Computed values

compound  symmetry  functional  remark  result  measured
RbSbF₆  P6₃mc, #186  DFT-PBE  -  volume per atom 33 Å³ per atom  -
scheelite-type PbWO4  I41/a  G0W0 from r²SCAN (with r²SCAN's spin-orbit coupling added)  -  calculated direct QP gap (G₀W₀+SOC) 4.80 eV; calculated offset of the smallest direct gap above the band gap in G0W0 with SOC 0.12 eV  -
OsAgO₃  R-3c, #167  DFT-r2SCAN  -  K0 223 GPa  -
CeSi₂  I4₁/amd, #141  BEEF-vdW  the magnetic order is undecided  maximum local magnetic moment 0.54 μB; magnetic polarization J 0.12 T; modulus of the electron spin polarization P(EF) 45 %; E(lowest non-FM order) − E(FM) 2 meV per magnetic atom  -
Mn₂LiSb₂  P-4m2, #115  DFT-r2SCAN  -  maximum local magnetic moment 4.35 μB; magnetic polarization J 0.81 T; modulus of the electron spin polarization P(EF) 100 %; E(lowest non-FM order) − E(FM) 67 meV per magnetic atom  -
Be₂Co₄CaB₂  P-4, #81  DFT-r2SCAN  -  volume per atom 11 Å³ per atom  -
Be₅CaN₄  I-4, #82  DFT-r2SCAN  -  volume per atom 8 Å³ per atom  -
GaIn₂BiS₆  P2₁/m, #11  DFT-HSE06  -  calculated Eg^dir 2.76 eV  -
ScNaF₄  P3, #143  DFT-r2SCAN  -  K0 92 GPa  -
Hg₃K₂S₄  Ibam, #72  DFT-HSE06  -  calculated bandgap 2.6 eV  -
SrLi₃NaP₂  R3m, #160  DFT-r2SCAN  -  volume per atom 20 Å³ per atom  -
Tl2CdSiTe4  I-42m  DFT-r2SCAN  -  E_f -0.4 eV atom⁻¹  -
SrGd2Al2O7  I4/mmm  DFT-r2SCAN  -  modulus of rigidity 114.5 GPa; Young's modulus 286 GPa  shear modulus 108.9 GPa (polycrystal, sound velocity), Young's modulus 257.9 GPa (polycrystal, 95.5% dense, sound velocity)
NiRh2Ir  I-4m2  DFT-PBEsol  -  E_f 0.0 eV atom⁻¹  -
SnInNaS₄  Pmma, #51  DFT-r2SCAN  -  net magnetic moment μ 0.0 μB per atom  -
Mg₄K₃Se₄Br₃  Cmc2₁, #36  r²SCANh  -  E_f -1.7 eV atom⁻¹  -